| Crystal | Symmetry | System | experiment | Functional | Remark | Result |
|---|---|---|---|---|---|---|
| 3R-MoS2 | - | atomically thin sheet, 2 ML | - | HSE06@PBE | doubtful: the step to a band edge, which was taken from another method's bands, may not hold here | computed E_gap 1.76 eV |
| CaCd3 | Pm-3m, No. 221 | neutral native Ca interstitial, 32 atoms/cell | - | r2SCAN | - | electronic density of states near the Fermi level (within about 0.4 eV) 0.479 states/eV per atom |
| GeC | - | sheet | - | GFN1-xTB (tight binding) | - | mean 2D Young's modulus 116.4 N/m |
| MnB2 | P6/mmm | Hf substituting for Mn, 1 in 8 | - | LAK | - | electronic density of states near the Fermi level (within about 0.4 eV) 0.172 states/eV per atom; spin polarization near the Fermi level -29.09 %; net spin magnetization integrated over the cell 2.698 Bohr magnetons; largest atomic spin magnetic moment 3.208 Bohr magnetons |
| TiNbGe4 | F222, No. 22 | (110) facet, 8.7-Å-thick slab | - | PBEsol | doubtful: it includes the strain energy of another functional's geometry | surface energy σ 1.93 J m⁻² |
| Na4SiO4 | P-1, No. 2 | neutral Na vacancy defect (site 1 of 4), 36-atom supercell, referenced to the pure elements | - | MACE-MPA-0 (machine-learned potential) | - | defect formation enthalpy ΔH_f 2.63 eV |
| gamma-InSe | R3m | sheet, 1 layer | InSe (layered, R3m): electron affinity 4.45 eV (few layers) | HSE06@PBE | - | electron affinity 4.15 eV |
| YIn3N4 | Pm-3m, No. 221 | neutral N vacancy defect (next to 4 In and 2 Y), 32-atom supercell, referenced to the pure elements | - | r2SCAN | - | defect formation enthalpy ΔH_f 1.86 eV |